| Crystal | Space group | System | experimental value | Method | Remark | Result |
|---|---|---|---|---|---|---|
| WS2 | - | sheet, +2% uniaxial strain in its plane, at right angles to a shortest lattice vector, other dimensions held | - | GFN1-xTB (tight binding) | - | energy relative to the unstrained structure 4.132 meV per atom; 2D uniaxial stress σ (positive in tension) 2.171 N/m |
| Ge3Si3N8 | P-6 | +3.6% biaxial strain in the (0001) plane, other dimensions held | - | DFT (PBE) | - | CBM effective mass 0.32 m_e |
| MoIr | No. 187 | - | - | WC | doubtful: it includes the strain energy of another functional's geometry | energy per atom referenced to the P-3m1 structure -314.1 meV per atom |
| CaZn2S2Se | No. 156 | - | - | mBJ | - | CBM effective mass 0.28 m_e |
| VSnS4 | - | sheet, +0.75% biaxial strain in its plane | - | DFT (PBE) | - | density of states within about 0.2 eV of the Fermi energy 0.398 states/eV per atom; spin polarization near EF 64.88 %; largest on-site spin moment 0.742 μ_B; energy relative to the unstrained structure 1.057 meV per atom; mean in-plane stress (σxx + σyy)/2 (negative in compression) 0.627 N/m |
| alpha-Sn | No. 227 | - | volume = 34.19 Å³/atom (diffraction) | DFT (PBE) | - | volume 36.5 A^3/atom |
| CoAl | No. 198 | +1.2% equibiaxial strain in (111) | unstrained CoAl (Pm-3m): band gap = 0 eV (metallic, no gap) | DFT (PBEsol) | - | calculated band-gap energy 0.00 eV |
| Mg2CdZnO4 | No. 123 | -1% equibiaxial strain in (100) | - | DFT (PBE) | - | c lattice constant 4.411 Å; D_calc 5.509 g cm⁻³; average nearest-neighbor distance ⟨dNN⟩ 2.205 Å; shortest O–neighbor distance in the first coordination shell 2.205 Å; first-shell O bond distance (max.) 2.250 Å; lattice strain Δd/d0 of the (100) planes 0.992 % |
| BaPbFeBiO6 | No. 216 | FM | - | DFT (PBE) | - | largest on-site spin moment 2.370 μ_B |
| TiO2-B | - | - | band gap = 3.0 eV (TiO2 (B), n-type) | DFT (PBE) | - | calculated band-gap energy 2.72 eV |
| Mn5HgTe6 | P3m1 | - | - | DFT (PBE) | - | net magnetization 2.08 μB per atom |
| Ni8In2Se | No. 123 | - | - | DFT (r2SCAN) | - | density of states within about 0.4 eV of the Fermi energy 0.614 states/eV per atom |
| Ni3Ta | No. 139 | lattice fixed to that of Ni3Fe | - | PW91 | - | density of states within about 0.2 eV of the Fermi energy 0.336 states/eV per atom; ⟨vF⟩ 4.819 10⁵ m/s; largest on-site spin moment 0.000 μ_B |
| SrZrO3 | No. 127 | - | - | PBE0@PBE | - | calculated band-gap energy 5.93 eV |
| HfZrSe2Te2 | Pm | +1% uniaxial strain along [010] | - | PBE+D3(BJ) | - | first-shell Zr bond distance (max.) 2.904 Å; mean lateral strain ε_lat -0.179 % |
| Y2Sc2InN5 | No. 8 | - | - | HSE03 | - | calculated band-gap energy 1.55 eV |